Simulation summary

Compound & Symmetry & System & Method & Remark & Result & experimental value \\
\hline
trigonal Hf2ZrCN2 & P3m1, #156 & - & r²SCAN & - & compression modulus 256 GPa & - \\
HfSiC2 & P3m1 & -1.6% uniaxial strain along [1-100] & PBE & - & electron effective mass 0.38 m0 & - \\
cadmoselite (CdSe) & - & - & PET-MAD-S 1.6 (machine-learned potential) & - & ΔEf -0.76 eV/atom & formation enthalpy = -0.7504 eV/atom (hexagonal, 298 K) \\
LaScO3 & P-6m2 & at 6 GPa & PBEsol & - & average volume per atom 17.4 A^3/atom & LaScO3 (Pnma) at ambient pressure: volume = 13.31 Å³/atom (diffraction) \\
tetragonal ScAlN2 & P-4m2, #115 & biaxially strained by -2.4% in the (001) plane & PBEsol & - & a 3.173 Å; c lattice constant 4.774 Å; theoretical density 3.453 g/cc; average nearest-neighbour interatomic distance 1.953 Å; minimum distance from Sc to its nearest neighbors 2.057 Å; distance from Sc to its farthest first-shell neighbor 2.057 Å & - \\
antifluorite Li2Se & Fm-3m & -1.6% uniaxial strain along [001] & GW (G0W0@PBE) & - & calculated band-gap energy 4.30 eV & - \\
CoCu2Al & P4/mmm & - & PBE & without LO-TO splitting & ω_max(Γ) 307 cm⁻¹ & - \\
trigonal Rb2Sb2Al2O7 & P-3m1, #164 & with the lattice vectors of K2Sb2Al2O7 & PBEsol & - & calculated lowest direct band-gap energy E_dir 3.531 eV & - \\
rhombohedral Al4PN3 & R3m, #160 & - & r²SCAN & - & theoretical density 3.029 g/cc; average nearest-neighbour interatomic distance 1.940 Å; a 3.236 Å; c lattice constant 32.81 Å; average distance from the N site to its 4 nearest neighbors 1.940 Å & - \\
L21 HfCu2Al & - & - & PBEsol & without LO-TO splitting & ω_max(Γ) 263 cm⁻¹ & - \\
rhombohedral Cu2InScO4 & R-3m, #166 & - & PET-OMat-S+D3(BJ) (machine-learned potential) & - & C44 16.40 GPa; νH 0.367; isotropic aggregate VP 5.821 km/s; vt (polycrystal) 2.664 km/s; θD from the mean sound velocity 377.1 K & - \\
ZnPt & P-6m2 & on the lattice of LiPt & PBEsol & without LO-TO splitting & ω_max(Γ) 252 cm⁻¹ & - \\